the AuCu₃Sn₄(010) surface in C2/m (d_slab = 8.5 Å) was studied in DFT-LDA, where its vacuum work function equals 4.58 eV.

the rock salt PbTe(001) surface in Fm3̄m (d_slab = 12.9 Å) was studied in WC (remark: doubtful: the k-points may have missed a band edge, or a crossing of bands), where its conduction band minimum below the vacuum level equals 3.57 eV. Experimentally, PbTe (Fm-3m) has an electron affinity of 4.7 eV.

Within MACE-MPA-0 (machine-learned potential), Bi(Te) in ordered SnS₁.₅Te₀.₅ in R3̄m (on 1 of 4 sublattice sites) is found to have a substitutional energy of 0.83 eV.

Within DFT (PBEsol), Ca₄AsSbO in I4mm is found to have a min. optical phonon freq. at Γ (imag. as negative) of 87.95 cm^-1.

Within HSE06@PBE, the monoclinic NaOH(010) surface in P2₁/m (d_slab = 5.1 Å) is found to have a calculated minimum direct energy gap of 4.113 eV.

Within PET-MAD-S 1.6 (machine-learned potential), the Cr₂CO(112̄0) surface in P6̄m2 (d_slab = 6.8 Å) is found to have a surface formation energy of 2.41 J m-2.

the CsKH₂F₄(100) surface in I422 (d_slab = 8.9 Å) was studied in PBE+D3(BJ) (remark: doubtful: it includes the strain energy of another functional's geometry), where its surface formation energy equals 0.20 J m-2.

Within DFT-LDA, a nanosheet of WSSe in Cm (1L) (remark: doubtful) is found to have an ionisation energy of 5.74 eV.

1T-CrTe₂ was studied in rev-vdW-DF2, where its net magnetization equals 0.80 μ_B/atom. Experiment gives it a saturation moment per atom of 0.5667 μB.

Within DFT (r2SCAN), Zn₃As₂P₄ in P4̄3m is found to have a formation energy from the elements of 0.09 eV per atom.

Within DFT (PBEsol), InAl3O6 in R3 is found to have a mh* (harmonic average over directions) of 2.257 m_e.

V(Ge)⁰ in tetragonal GeO₂ (48-atom simulation cell) was studied in PW91 (remark: doubtful: the moment doesn't fit the electron count, so bands are partly filled on this k-mesh), where its total spin moment per cell equals 3.719 μB and its maximum site-projected spin moment equals 0.403 μB.

Within DFT (r2SCAN), Si₂CGe in P3m1 is found to have a density of states within about 0.4 eV of the Fermi energy of 0.158 states/eV per atom.

Within rev-vdW-DF2, TiFeCl₆ in R3 is found to have an atomic volume of 22.5 Å3/atom.

Within DFT-LDA, the corundum-type In₂O₃(0001) surface in R3̄c (d_slab = 7.2 Å) is found to have a mean nearest-neighbor separation of 2.041 angstrom, a vertical distance between the film's topmost and bottommost nuclei of 4.836 angstrom and a minimum atomic pair distance r_min of 1.967 angstrom.

A nanosheet of Bi₂Sb₂As₃Br₃ in Cm (1L) was studied in PBE+D3(BJ) (remark: doubtful), where its ionisation energy equals 5.40 eV.